Al₃WHf₂ (space group R3̄m, No. 166), +3% [0001] uniaxial strain, lateral dimensions fixed by HSE06 → lowest optical phonon at the zone centre (negative if imaginary) 101.2 cm⁻¹
KRb₂CsH₄ (space group P4/mmm, No. 123) by LDA → formation energy -0.27 eV/atom
matlockite (PbFCl) (space group P4/nmm) by r2SCAN → volume 20.4 Å³/atom; vs measured: volume = 20.31 Å³/atom (diffraction)
Mg2Al5In (space group C222) by TM → calculated band gap 0.00 eV
IrTa (space group P4/mmm, No. 123), uniaxially strained by +1% along [100] by HSE06 → density of states within about 0.2 eV of the Fermi level 0.611 states/eV per atom, mean Fermi velocity 7.382 10⁵ m/s, energy relative to the unstrained cell 1.059 meV/atom, uniaxial stress, positive in tension 3.242 GPa
PtW₃ (space group P2/m, No. 10) by optB88-vdW → calculated band gap 0.00 eV
LiCsGeF₆ (space group P312, No. 149) by SOGGA11 → mean electronic relative permittivity 1.887, long-wavelength refractive index (mean over directions) 1.373, birefringence (extraordinary less ordinary index) 0.008
SnNb₂SSe₅ (space group P3m1, No. 156) by GAM (remark: doubtful: it includes the strain energy of another functional's geometry) → formation energy -0.23 eV/atom
Sc₂SbSe (space group P6̄m2, No. 187) by r2SCAN → formation energy -1.47 eV/atom
KGeP (space group P6₃mc, No. 186) by PBEsol → lowest optical phonon at the zone centre (negative if imaginary) 53.82 cm⁻¹
ZnTi₂La (space group P4mm, No. 99) by HSE06 → volume 20.8 Å³/atom
SiP (space group P3̄m1, No. 164) by HSE06+D3(BJ) → calculated smallest direct gap 2.639 eV; vs measured: SiP (Cmc21): band gap = 1.71 eV
HfTeH2 (space group R3m) by optB88-vdW → volume 13.9 Å³/atom
CaSrRbO₆I (space group R3, No. 146) by SevenNet-l3i5 (machine-learned potential) → transverse speed of sound in a polycrystal 2.626 km/s, elastic Debye temperature 340.1 K
TaCaNO₂ (space group I4/mcm, No. 140) by PBEsol → mean electron effective mass 0.34 m_e
SrAsPN₄ (space group Cc, No. 9) by EV93 → mean electron effective mass 0.72 m_e
SrNbO3 (space group R-3c) by r2SCAN (remark: doubtful: two programs disagree under PBEsol) → reflectance at 589 nm 59.96 %, refractive index at 589 nm 0.211, extinction coefficient at 589 nm 0.799
CaSr₂ (space group R3̄m, No. 166) by r2SCAN → resistivity from phonons at 300 K (in the basal plane) 19.37 μΩ cm, resistivity from phonons at 300 K (along c) 16.35 μΩ cm, electron-phonon coupling constant λ 0.225, electrons' mean free path at 300 K 12.41 nm
SrSiO₃ (space group Pm3̄m, No. 221), uniaxially strained by +3% along [110] by r²SCAN+rVV10 → calculated smallest direct gap 4.075 eV
IrLa₆O₁₂ (space group R3̄, No. 148) by MACE-MPA-0+D3(BJ) (machine-learned potential) → bulk modulus 118 GPa
Al₂Pt₃Sc (space group P4/mmm, No. 123) by vdW-DF-C09 → formation energy -1.10 eV/atom
In3As2 (space group R-3m) by r2SCAN (remark: without LO-TO splitting) → highest zone-center phonon frequency 152 cm-1
Rb3LaF6 (space group C2/m) by PBEsol (remark: doubtful) → hole mass (harmonic mean over directions) 3.906 m_e
SrBa₂H₃O₃Br₃ (space group R3, No. 146), uniaxially strained by +2% along [112̄0] by HSE06 → calculated band gap 5.47 eV